1. MoWO4 [Pc]: PBEsol ΔE_f -2.03 eV per atom
2. ordered Mg0.25Cd0.5Zn0.25O(11-20) slab [P3m1, trigonal], d_slab = 5.1 Å: PBEsol calculated energy band gap 1.16 eV
3. In1 Sn1(10-10) slab [P6_3/mmc, hexagonal], d_slab = 4.0 Å: PBE (remark: doubtful) density of electronic states g(E) within roughly 0.2 eV on either side of the Fermi level 0.720 states/eV per atom
4. NaCl-type lanthanum antimonide: r2SCAN+rVV10 density of electronic states g(E) within roughly 0.4 eV on either side of the Fermi level 0.109 states/eV per atom
5. sodium iodide, (110) slab, ≈11-Å-thick layer: PBEsol lattice constant a 4.529 Å, cell length b 6.405 Å, nearest-neighbor distance averaged over all atoms 3.127 Å, vertical distance between the top and bottom atoms 9.146 Å
6. F4 Mn1 Zn1 [Cmmm, orthorhombic], neutral Mn vacancy (V_Mn), 24-atom supercell: PBE+U total spin moment m_s of the cell 13 μB, largest local magnetic moment (spin contribution) 4.735 μB
7. S2 Se2 Ta1 W1 [P3m1, trigonal]: PBE+D3(BJ) density of electronic states g(E) within roughly 0.4 eV on either side of the Fermi level 0.348 states/eV per atom
8. titanium monosilicide(010) slab [Cmmm, orthorhombic], d_slab = 12.7 Å: PBEsol density of electronic states g(E) within roughly 0.2 eV on either side of the Fermi level 0.679 states/eV per atom
9. Ag2CuSn [Pmn21], (100) surface, 9.2 Å film: PBEsol nearest-neighbor distance averaged over all atoms 2.766 Å, height difference between the highest and lowest nuclei in the film 7.130 Å, shortest nearest-neighbor distance 2.666 Å
10. lithium hydrosulfide [Pmc2_1, orthorhombic], Sb-on-S substitution (Sb_S) (site 1 of 2), 1 in every 8 substituted: PBE+D3(BJ) total spin moment m_s of the cell 1 μB, largest local magnetic moment (spin contribution) 0.308 μB
11. ordered Sn0.5Ge0.5O2(010) slab [P2_1/c, monoclinic], d_slab = 4.7 Å: HSE06@PBE ionisation energy 9.54 eV
12. Sn1 Te8 Ti2 Zr1 [P2/m, monoclinic]: PBE+D3(BJ) volume per atom 28.1 Å³ per atom
13. GeSi2 [Imm2]: PET-OMAD-S (machine-learned potential) volume per atom 20.8 Å³ per atom
14. cubic perovskite CaSnO3 [Pm-3m], Sc substituting for Ca, 1 in 8: rev-vdW-DF2 (remark: doubtful) total spin moment m_s of the cell 0.481 μB, largest local magnetic moment (spin contribution) 0.419 μB
15. zirconium digermanide(001) slab [Cmcm, orthorhombic], d_slab = 7.5 Å: PBEsol surface energy γ 1.40 J m⁻²
16. indium monosulfide [P6_3/mmc, hexagonal], freestanding sheet, 2-layer: PBE0@PBE ionisation energy 6.92 eV
17. ordered W0.5Mo0.5HfSe4 [Pmm2, orthorhombic]: MACE-MPA-0 (machine-learned potential) (remark: doubtful: it includes the strain energy of another functional's geometry) ΔH_mix relative to WMo3Se8 (Pmm2) and WHf3Se8 (Pmm2) 28.88 meV per atom
18. Bi1 Br4 O4 Sb3, freestanding sheet: LDA (remark: doubtful) electron affinity χ 5.15 eV
19. Sc2Ge2S5 [P-3m1], sheet, 1 layer: HSE06 ionisation energy 6.29 eV
20. CsCl-type cobalt aluminide, neutral Co vacancy (V_Co), 32-atom supercell, Al-rich conditions: PBEsol defect formation energy 0.11 eV
21. ordered Ga1.5Al0.5O3 [R3, rhombohedral]: r2SCAN calculated max. energy gap near E_F 4.199 eV, calculated electronic gap between occupied and empty levels 4.199 eV [experiment: Ga1.5Al0.5O3 (alloy, monoclinic beta, C2/m): band gap 5.15 eV (film, XPS energy loss onset)]
22. thortveitite (Sc2Si2O7) [C2/m], (110) surface, 15.4 Å film: PBE ionisation energy 7.15 eV
23. ordered Sn0.5Ge0.5Sb2S1.5Te2.5 [Pm, monoclinic]: rev-vdW-DF2 volume per atom 29.0 Å³ per atom
24. In3 Pt2 Sn1 [R3m, rhombohedral], Ag-on-In substitution (Ag_In) (site 1 of 3), 8.33% Ag substitution: PBE lattice constant a 4.582 Å, unit-cell parameter c 22.44 Å, mean distance between the dopant and its 4 nearest neighbours 2.844 Å, per-atom volume change ΔV/V_0 -0.993 %